tetragonal intermetallic ScAg₂Sn (P4/mmm, No. 123) by r2SCAN meta-GGA → ΔEf -0.3 eV per atom
tetragonal Hg₃BeS₄ (mercury beryllium sulfide) (I-42m, No. 121) by HSE06 hybrid DFT → theoretical band-gap energy 1.4 eV
zinc blende BP (F-43m, No. 216) by r2SCAN meta-GGA → mean atomic volume 12 Å³ per atom [expt.: volume = 11.77 Å³/atom (diffraction)]
tetragonal La₃CuN₃ (lanthanum copper nitride) (P4/mmm, No. 123), (2 1 0) face by r2SCAN meta-GGA → vacuum work function 2.2 eV